Crystal; Symmetry; Case; Functional; Remark; Result; experiment
triclinic GaAlIn2Se6; P1; -; PBEsol; -; hole effective mass mh* harmonically averaged over directions 0.397 mₑ; -
orthorhombic ordered Sn0.5Ge0.5O2; Cmmm; -1% (001) biaxial strain; rigid-ion Morse (force field); -; "energy relative to the unstrained structure 3.249 meV per atom; mean in-plane stress σ∥ (positive = tensile) -4.952 GPa"; -
rock-salt NiO; -; +2% (001) biaxial strain; r2SCAN; not the ground state; highest spin magnetic moment among all atomic sites 1.696 μ_B; unstrained NiO (rocksalt (cubic), antiferromagnetic, Fm-3m): ordered moment = 1.77 μB (for Ni)
MnP-type PtSi; -; +2.4% (001) biaxial strain; revPBE; -; mean density of states in a window of roughly ±0.2 eV centred on EF 0.242 states/eV per atom; -
trigonal TiVHfO6; P3m1; -; PBEsol; -; "mean density of states in a window of roughly ±0.2 eV centred on EF 0.306 states/eV per atom; spin polarization ratio near the Fermi energy 100 %; highest spin magnetic moment among all atomic sites 0.915 μ_B"; -
CuSnO2; P4mm; -; LDA; doubtful: it includes the strain energy of another functional's geometry; E_form -0.98 eV atom⁻¹; -
trigonal WZrHfSe6; P3m1; -; rSCAN; -; mean density of states in a window of roughly ±0.2 eV centred on EF 0.221 states/eV per atom; -
orthorhombic NbBiSr2O6; Pmm2; -; HSE06@PBE; -; calculated direct band gap 3.159 eV; -